First-principles data

hexagonal NbB2 was studied in GGA-PBE, where its density of states within about 0.2 eV of the Fermi level equals 0.334 states/eV per atom, its mean Fermi velocity equals 8.265 10⁵ m/s, its Drude plasma energy (mean over directions) equals 8.492 eV, its Drude plasma energy (in the basal plane) equals 8.356 eV, its Drude plasma energy (along c) equals 8.757 eV and its resistivity times mean free path, ρλ (mean over directions) equals 6.046 10⁻¹⁶ Ω m². Within GGA-PBEsol, TaIrCo2 [No. 123] is found to have a density of states within about 0.2 eV of the Fermi level of 0.793 states/eV per atom, a mean Fermi velocity of 3.166 10⁵ m/s, a shear modulus (Hill average) of 166.5 GPa, a Young's modulus (Hill average) of 421.0 GPa, an elastic constant C11 of 463.5 GPa and an elastic constant C12 of 253.3 GPa. Within r²SCAN, hcp La (at 4 GPa) is found to have a density of states within about 0.2 eV of the Fermi level of 1.589 states/eV per atom, a mean Fermi velocity of 3.841 10⁵ m/s, a Drude plasma energy (mean over directions) of 5.636 eV, a Drude plasma energy (in the basal plane) of 5.362 eV, a Drude plasma energy (along c) of 6.147 eV and a resistivity times mean free path, ρλ (mean over directions) of 8.306 10⁻¹⁶ Ω m². hexagonal TaB2 (at 9 GPa) was studied in GGA-PBEsol, where its density of states within about 0.2 eV of the Fermi level equals 0.320 states/eV per atom, its mean Fermi velocity equals 9.107 10⁵ m/s, its shear modulus (Hill average) equals 235.2 GPa, its Young's modulus (Hill average) equals 578.2 GPa, its elastic constant C11 equals 692.8 GPa and its elastic constant C12 equals 161.6 GPa. As measured, TaB2 (P6/mmm) at ambient pressure has a shear modulus of 228 GPa (powder) and a Young's modulus of 551 GPa. Within GGA-PBEsol, NbC [Fm-3m] (on the lattice of VC) is found to have a density of states within about 0.2 eV of the Fermi level of 0.283 states/eV per atom and a mean Fermi velocity of 9.603 10⁵ m/s. AgLi [No. 141] was studied in GGA-PBEsol, where its density of states within about 0.2 eV of the Fermi level equals 0.318 states/eV per atom, its mean Fermi velocity equals 8.873 10⁵ m/s, its shear modulus (Hill average) equals 20.58 GPa, its Young's modulus (Hill average) equals 54.68 GPa, its elastic constant C11 equals 60.53 GPa and its elastic constant C12 equals 42.87 GPa. Al2Cu [No. 164] was studied in r²SCAN, where its density of states within about 0.2 eV of the Fermi level equals 0.251 states/eV per atom and its mean Fermi velocity equals 9.765 10⁵ m/s. Within DFT-LDA, AgAl [No. 141] is found to have a density of states within about 0.2 eV of the Fermi level of 0.348 states/eV per atom and a mean Fermi velocity of 9.923 10⁵ m/s. Within GGA-PBE, Mo2IrCu [No. 99] is found to have a density of states within about 0.2 eV of the Fermi level of 1.219 states/eV per atom and a mean Fermi velocity of 2.218 10⁵ m/s. Within GGA-PBE, YCdGe [No. 194] is found to have a density of states within about 0.2 eV of the Fermi level of 0.501 states/eV per atom. NbGe3 [No. 139] (on the lattice of NbGa3) was studied in WC, where its density of states within about 0.2 eV of the Fermi level equals 0.690 states/eV per atom and its mean Fermi velocity equals 5.137 10⁵ m/s. WRu2Al [No. 225] was studied in r²SCAN (remark: doubtful: the average over energy may be far from the value at the Fermi level itself, and can even change the other way), where its density of states within about 0.2 eV of the Fermi level equals 1.184 states/eV per atom. Within revPBE, W3Nb [No. 221] is found to have a density of states within about 0.2 eV of the Fermi level of 1.491 states/eV per atom and a mean Fermi velocity of 3.388 10⁵ m/s. Within GGA-PBEsol, Nb3MoN4 [P-6m2] is found to have a density of states within about 0.2 eV of the Fermi level of 0.263 states/eV per atom, a shear modulus (Hill average) of 183.6 GPa, a Young's modulus (Hill average) of 468.5 GPa, an elastic constant C11 of 613.8 GPa, an elastic constant C12 of 230.6 GPa and an elastic constant C13 of 201.5 GPa. Within GGA-PBEsol, NiCu2In [F-43m] (on the lattice of NiCu2Al) is found to have a density of states within about 0.2 eV of the Fermi level of 0.364 states/eV per atom, a mean Fermi velocity of 9.014 10⁵ m/s, a largest spin moment on one atom of 0.000 μB, a Drude plasma energy (mean over directions) of 8.347 eV and a resistivity times mean free path, ρλ (mean over directions) of 6.525 10⁻¹⁶ Ω m². Within AM05+SOC, NaAu [Fd-3m] is found to have a density of states within about 0.2 eV of the Fermi level of 0.309 states/eV per atom and a mean Fermi velocity of 7.324 10⁵ m/s.